Calculated properties

TiTe5 [Cmcm, no. 63] by optB86b-vdW => net moment 0.00 μB per atom
Ca8Ta11NbO38 [P2, no. 3], (100) surface by r²SCAN => surface energy 1.02 J/m²
Rb8Li8Mg7RuO16 [Cm] by r²SCAN => bulk modulus 56 GPa
SrCa2O3 [P-3m1, no. 164] by an optimally tuned hybrid (PBE-based, with a spin-orbit correction) => theoretical excess of the least direct gap over the band gap, by the optimally tuned hybrid 0.31 eV
Ca2PdSi [P21/m, no. 11], (10-1) surface by r²SCAN => adsorption energy of H by r2SCAN -0.48 eV, adsorption energy of CO by r2SCAN -1.516 eV, adsorption energy of H less that of CO by r2SCAN 1.03 eV
Rb2CuTaSe4 [Fddd, no. 70] by r2SCAN+rVV10 => bulk modulus 22 GPa
InGaN2 [I-42d, no. 122] by HSE06 => theoretical least direct gap 1.53 eV [observed: In0.5Ga0.5N (alloy, wurtzite, P63mc): band gap = 1.75 eV (film, 295 K, optical absorption)]
Nd2GeO5 [P21/c, no. 14] by HSE06 (remark: 4f levels left out) => theoretical band gap 5.69 eV
La3HgO2 [Immm], (013) surface by r²SCAN => surface energy 0.85 J/m²
DyNiGa2 [Cmcm], (010) surface by RPBE => adsorption energy of H by RPBE -0.23 eV, adsorption energy of S by RPBE -2.11 eV, adsorption energy of H less that of S by RPBE 1.88 eV
BaAl(BO3)F2 [P-62c, no. 190] by r2SCAN+rVV10 => net moment 0.00 μB per atom
HfSiO4 [I41/amd] by G0W0 with the Bethe-Salpeter equation (from r2SCAN) => energy of the lowest direct exciton by G0W0 and the Bethe-Salpeter equation 7.44 eV, theoretical binding energy of the exciton that the optical gap counts 1.20 eV
W3B2 [Cmmm] by r²SCAN => bulk modulus 350 GPa
Cu3Ga3Te4Se2 [C2, no. 5] by r2SCAN+rVV10 => density 5.90 g/cm³, energy above competing phases 17 meV/atom, cohesive energy 3.46 eV/atom
HfSnS3 [Pnma, no. 62] by evGW0 => theoretical band gap 2.16 eV
HgAs2O6 [P-31m, no. 162] by the study of doping limits (r2SCAN, against HSE06's band edges) => n-type doping limit below the conduction-band bottom -0.65 eV, p-type doping limit above the valence-band top 1.10 eV
Lu4AlN3 [P63/mmc] by r²SCAN => density 10.10 g/cm³, energy above competing phases 65 meV/atom, cohesive energy 6.01 eV/atom, states at Fermi level 0.23 per eV per atom
chalcopyrite CaGeN2 by r2SCAN+rVV10 => energy of formation -0.86 eV per atom
Zn26AlS27 [F-43m, no. 216] by r2SCANh => volume 19.8 Å³ per atom
Ti3Ta2MoB4 [Amm2, no. 38], (100) surface by r²SCAN (remark: on the TiTa2Mo side of (100), O next to Ta and Ti, H to Mo and Ti) => barrier to splitting adsorbed H2O in r2SCAN 0.04 eV, transition-state energy for splitting H2O in r2SCAN -0.996 eV
Zr2CuGa3 [Cm, no. 8], (11-2) surface by r²SCAN => surface energy 1.62 J/m²
GaCrO3 [R32] by r²SCAN => energy of formation -2.23 eV per atom
NaInW2O8 [P2/c, no. 13] by HSE06 => theoretical least direct gap 4.82 eV
BaYAuSe3 [Cmcm, no. 63] by HSE06 => theoretical least direct gap 2.19 eV, theoretical band gap with spin-orbit coupling 1.89 eV, density 6.80 g/cm³, energy above competing phases 25 meV/atom
CuAu-ordered Ga2AsP [P-4m2, no. 115], gap: HSE06, wavelength: 589, thickness: 500 by r2SCAN with independent particles and HSE06's gap, at long wavelengths => long-wave refractive index by independent particles 3.11, long-wave birefringence by independent particles 0.003
Ga7Te10 [R32, no. 155] by r2SCAN+rVV10 => energy of formation -0.39 eV per atom [observed: formation enthalpy = -958 kJ/mol (relying on a tabulated enthalpy of Ga₂Te₃, at 298 K, by the electromotive force method)]
CsSH [P21/m], (001) surface by r2SCAN+rVV10 => surface energy 0.15 J/m²
rhombohedral Al4C3 [R-3m], neutral Al vacancy, Al-rich by r²SCAN => defect formation energy 4.12 eV
HfTiO4 [P-1, no. 2], Be_i by the study of a defect (r2SCAN, against HSE06's band edges) => defect's formation energy in mid-gap, under the growth that favours it -0.64 eV, interstitial's formation energy in mid-gap, from its element -2.60 eV
Ga5As3Te3 [Pc, no. 7] by the study of doping limits (r2SCAN, against HSE06's band edges) => p-type doping limit above the valence-band top -0.28 eV, n-type doping limit below the conduction-band bottom -0.04 eV, higher doping limit -0.04 eV
Ca2Rh12Sb7 [P-6, no. 174] by r²SCAN => shear modulus 37 GPa, Young's modulus 103 GPa
RbK2OCl [P4/mbm] by r2SCAN+rVV10 => energy of formation -1.60 eV per atom